PBE+D3(BJ) run on Mo3ReS8 [Pmm2], +0.5% uniaxial deformation along [100] finished: volume per atom = 17.2 Å³ per atom
PBEsol run on Ba3HfTi2O9 [Cmm2] finished: volume per atom = 13.4 Å³ per atom
PBE run on SnGeSi2O8 [Amm2] finished: volume per atom = 9.6 Å³ per atom
PBEsol run on ferroelectric orthorhombic zirconium dioxide finished: volume per atom = 11.1 Å³ per atom; vs experiment: volume = 11.28 Å³/atom (diffraction)
PET-OMat-S (machine-learned potential) run on Pb3Se2Te [C2/m], C2/m configuration finished: volume per atom = 31.8 Å³ per atom
PBE run on Ca2InTaO6 [P4/mmm] finished: volume per atom = 13.7 Å³ per atom
PBEsol run on GeSi2 [P3m1], -2% uniaxial deformation along [0001] finished: volume per atom = 20.7 Å³ per atom
r2SCAN+rVV10 run on RuRhCo2 [Cmmm] (remark: doubtful) finished: volume per atom = 12.6 Å³ per atom